First-principles data

F–Si(O)–S–Si–H dimer under a strain of +1% | VASP (PBE, initial state) | Si 2p core-level shift of the right atom: 0.13 eV
Co2LiO4 [P2/m] | r2SCAN+U | net magnetic moment μ: 0.00 μB/atom
sodium tetrafluoroaluminate (NaAlF4) [Cmcm] | r2SCAN+rVV10 | average volume per atom: 11.7 Å^3/atom [experimental value: volume 11.84 Å³/atom (diffraction)]
In12Mg11Y10O44 [P-1] | NEVPT2 | d–d excitation energy to the ³T_2(F) state of nickel(II): 0.77 eV | Ni²⁺ ³A_2 → ³T_1(F) transition energy: 1.31 eV | Ni²⁺ ³T_1(P) band position: 3.01 eV
Cu2Zn4Si2O9 [Cmc21] | r2SCAN meta-GGA | net magnetic moment μ: 0.00 μB/atom
HfO2: the (−111) surface of monoclinic HfO2 with 2 F and 1 H added, structure 2b8118 | Our DFT code (PBEsol) | energy relative to the starting structure: -0.13 eV
Al3Ba [I-4m2] | r2SCAN meta-GGA (remark: the magnetic order is undecided) | net magnetic moment μ: 0.06 μB/atom
BiZr2 [I4/mmm] | DFT (PBEsol) | formation energy from the elements: -0.41 eV/atom
GaAs with 20% GaP, doped with 10^18.9 cm⁻³ Mg, grown at 1000 °C with anion share 0.8 and 10^−2 bar of hydrogen, annealed at 500 °C | Our DFT code (r2SCAN) (remark: in holes, at the solubility limit) | log₁₀ of the upper limit on doping in cm⁻³: 19.79
WY6O12 [R-3] | HSE06 hybrid DFT | calculated minimum direct band gap: 4.63 eV
phosphorus oxynitride (PON) [I212121], (010) surface plane | r2SCAN meta-GGA | specific surface energy: 1.26 J m-2
magnesium hexafluoroantimonate (MgSb2F12) [R-3] | r2SCAN+rVV10 | formation energy from the elements: -2.79 eV/atom
HfNI [R-3m] | r2SCAN+D4 | calculated minimum direct band gap: 2.51 eV
SnBaN2 [I-42d] | r2SCAN meta-GGA | formation energy from the elements: -0.44 eV/atom
indium oxychloride (InOCl) [Pmmn] | vdW-DF-cx | calculated minimum direct band gap: 2.75 eV
Ir2KB2 [I4/mmm], (001) surface plane | r2SCAN+rVV10 | workfunction: 1.51 eV
Rb3VO4 [P21/m] | r2SCAN meta-GGA | volumetric mass density: 3.80 g/cm^3 | formation energy with respect to competing phases: 7 meV per atom | E_coh: 4.63 eV/atom
BeHgO2 [Cccm] | r2SCAN+rVV10 | volumetric mass density: 6.15 g/cm^3 | E_coh: 4.10 eV/atom
Ti/(AlN)_6/GaN stack strained by −2.4% with In incorporated in plane no. 3 of the channel | Our DFT code (PBE) (remark: planes in order from the GaN) | two-dimensional carrier density n_2D: 18.1 10¹²/cm² | smallest out-of-plane buckling of a nitride atomic layer: 0.61 Å | 2DEG depth z_2DEG: 5.92 Å | sub-band splitting: 1.16 eV
In4NiPa2Te2 [I-4m2] | r2SCAN meta-GGA | site magnetic moment (max.): 0.93 Bohr magnetons | μ_0M: 0.00 T | abs((N_↑ − N_↓)/(N_↑ + N_↓)) at E_F: 0.0 % | FM stabilisation energy against the most favourable competing order: -9 meV per magnetic atom
4H-SiC:Al ([Al] = 10^17.5 cm⁻³, growth temperature 1850 °C, anion share 1) | VASP (PBEsol with hybrid band edges) | log₁₀ of the valence-band hole concentration in cm⁻³: 15.56 | compensating charge density (log10 of the value in cm⁻³): 13.67 | log₁₀ solid solubility (cm⁻³): 19.89 | dopant supersaturation: -1.62 eV
SnLuKO4 [Pnma] | HSE06 hybrid DFT | calculated energy gap: 3.75 eV
Te5O12F6 [P-3] | r2SCAN+rVV10 | formation energy from the elements: -1.38 eV/atom
ZnIr2S4 [Fd-3m] | HSE06 hybrid DFT | calculated energy gap: 2.13 eV